- NbRh2Al3 [P4/mmm, No. 123], biaxially strained by +1% in the (001) plane: GGA-PBEsol (remark: without LO-TO splitting) maximum zone-center phonon frequency (no LO-TO splitting) 392 1/cm
- Mg2Be3S2Se3 [R3m, No. 160]: PET-OMAD-S (machine-learned potential) (remark: without LO-TO splitting) maximum zone-center phonon frequency (no LO-TO splitting) 596 1/cm
- TiNiAg [I4mm, No. 107]: HSE formation enthalpy -0.1 eV per atom
- Mn5Mo [C2/m]: r²SCAN (remark: doubtful) formation enthalpy 0.1 eV per atom
- Al2SeS [R3m, No. 160]: GAM (remark: doubtful: it includes the strain energy of another functional's geometry) formation enthalpy -0.1 eV per atom
- HfTiMnNi [P4mm, No. 99]: HSE (remark: without LO-TO splitting) maximum zone-center phonon frequency (no LO-TO splitting) 325 1/cm
- Th2NAsO [P3m1, No. 156], biaxially strained by +0.5% in the (0001) plane: HSE calculated direct band gap 1.765 eV
- BeCdSn2Sb4 [I-4, No. 82]: GGA-PBEsol formation enthalpy 0.0 eV per atom
- K2SrSnS4 [I-42m, No. 121]: SevenNet-0+D3(BJ) (machine-learned potential) cell volume per atom 26 A^3/atom
- InGaP2 [R3m, No. 160]: HISS cell volume per atom 23 A^3/atom
- Ti2Nb3CN4 [P-6m2, No. 187]: r²SCAN formation enthalpy -1.2 eV per atom
- monoclinic WO3 [P21/c], +3% uniaxial strain along [010], other dimensions held: PET-MAD-S 1.6 (machine-learned potential) strain energy 2.414 meV per atom, tension-positive uniaxial stress 2.296 GPa
- Ba2ZrSnO6 [R-3]: GGA-PBEsol highest Gamma-point phonon wavenumber of the calculated cell 770.0 1/cm, ΔE_mix vs. R-3c BaSnO3 and R-3c BaZrO3 -28.27 meV per atom
- Ba4C3F [Pm-3m], on the lattice of Ba4O3F: HISS density of electronic states g(E) within roughly 0.2 eV on either side of the Fermi level 0.881 states/eV per atom
- rhombohedral Al4C3, (11-20) in-plane biaxial strain of +1.5%, no out-of-plane cell relaxation: DD-r²SCANH calculated band gap Eg 2.3 eV [observed: unstrained Al4C3 (R-3m): band gap 2.3 eV (single crystal, optical absorption)]
- hexagonal OsB: HSE cell volume per atom 10 A^3/atom